- Zr4RuAlN2 in P-6m2: HSE06 computed energy gap 0.00 eV
- Sn3S5Se in R3: LDA electron effective mass 0.30 m_0
- ZnO in R3m, no. 160, [0001] axis strained uniaxially by +3%: PBEsol on HSE06 bands+SOC (remark: doubtful) mean transverse electron mobility (⊥ to the loading axis, 300 K) 361.5 cm²/(V s); vs experimental value: unstrained ZnO (wurtzite, P63mc): electron mobility = 200 cm²/(V s) (bulk)
- Mg2CdSc6Zn3 in Cmmm: r²SCAN lattice parameter a 4.805 Å, b-axis lattice constant 14.41 Å, cell length c 7.120 Å, theoretical density 4.224 g/cc, nearest-neighbor distance averaged over all atoms 2.933 Å
- ZnAlB4 in P6/mmm: LDA (remark: doubtful: it includes the strain energy of another functional's geometry) heat of formation 0.10 eV atom⁻¹
- TaPd2 in Cmcm, no. 63, biaxially strained by +1.6% in the (001) plane: LDA mean atomic volume 15.3 A^3/atom; vs experimental value: unstrained TaPd2 (Immm): volume = 15.36 Å³/atom (diffraction)
- InAl2P3 in P3m1, no. 156, at a pressure of 3 GPa: r²SCAN mean atomic volume 21.4 A^3/atom
- La2YScO6 in R3: SevenNet-0 (machine-learned potential) K0 125 GPa